Compound; Symmetry; Case; Theory; Theoretical E_gap [eV]; experimental value
A15 vanadium-gallium; Pm-3n, no. 223; +2.25% uniaxial strain along [001], other dimensions held; DFT (PBE); 0.00; unstrained V3Ga (β, Cr3Si type, Pm-3n): band gap 0 eV (a metal, no gap)
lithium orthophosphate; Pmn2_1, no. 31; on the lattice of Li3VO4; HSEsol; 7.05; unstrained Li3PO4 (Pnma): optical gap 8.37 eV (single crystal, 78 K, optical absorption edge at K = 100 cm-1)